First-principles data

Within DFT (PBEsol), KTlTe<sub>2</sub> (space group I4/mcm) is found to have an average volume per atom of 33.5 Å3/atom.

WP2 (space group C2/m) (+3% uniaxial strain along [100]) was studied in PET-MAD-S 1.6 (machine-learned potential), where its average volume per atom equals 14.9 Å3/atom. As measured, unstrained WP2 (C2/m) has a volume of 14.60 Å³/atom (diffraction).

Ga2Al2BAs5 (space group R3m) (+0.5% biaxial strain in the (10-10) plane) was studied in PET-OMat-S+D3(BJ) (machine-learned potential), where its average volume per atom equals 21.1 Å3/atom.

Within hybrid DFT (HSE06), CoNi<sub>2</sub>Ga (space group P4/mmm) (-3% axial strain in the [001] direction) (remark: doubtful) is found to have an average volume per atom of 12.2 Å3/atom.

Within r2SCAN+SOC, W<sub>3</sub>TiV<sub>2</sub>C<sub>6</sub> (space group P3m1) is found to have an average volume per atom of 9.9 Å3/atom.

Within DFT (PBEsol), LuZrF<sub>6</sub> (space group Fm-3m) is found to have an average volume per atom of 18.9 Å3/atom.

Within DFT (r2SCAN), MnAlF5 (space group Immm) is found to have an average volume per atom of 12.2 Å3/atom. Experimentally, MnAlF5 (Cmcm) has a volume of 12.03 Å³/atom (diffraction).

ZrNb<sub>3</sub>S<sub>8</sub> (space group P-3m1) was studied in r2SCAN+D3(BJ), where its average volume per atom equals 20.0 Å3/atom.

Within SevenNet-0 (machine-learned potential), Hf<sub>2</sub>GeN (space group P6<sub>3</sub>/mmc) is found to have an average volume per atom of 15.5 Å3/atom.

Fe<sub>3</sub>Co<sub>4</sub>Ge (space group P4/mmm) (under 4 GPa) was studied in r2SCAN+rVV10, where its average volume per atom equals 11.2 Å3/atom.

TiNbSiGe (space group Pmm2) was studied in AM05 (remark: doubtful), where its average volume per atom equals 15.3 Å3/atom.

Within r2SCAN+D4, SiP (space group C2/m) (-1.5% axial strain in the [010] direction) is found to have an average volume per atom of 20.6 Å3/atom. As measured, unstrained SiP (Cmc21) has a volume of 20.64 Å³/atom (293 K, diffraction).